DFT results

PBE predicts that Ta4WTi2C7 in Cm (-2.4% biaxial strain in the (001) plane) has a theoretical bandgap energy of 0.00 eV.
Experimentally, unstrained WS2 (3R, R3m) has an electronic permittivity of 6.8 (along c, from reflectance at 0.83 um, at liquid-nitrogen temperature). Experimentally, unstrained WS2 (P63/mmc) has a refractive index of 3.75 (at 1550 nm, in the basal plane, spectroscopic ellipsometry). r2SCAN predicts that tungsten disulfide in P63/mmc (+2% uniaxial strain along [11-20]) has an ε_∞ (isotropic average) of 11.30 and a n_avg (long-wavelength limit, mean over directions) of 3.362.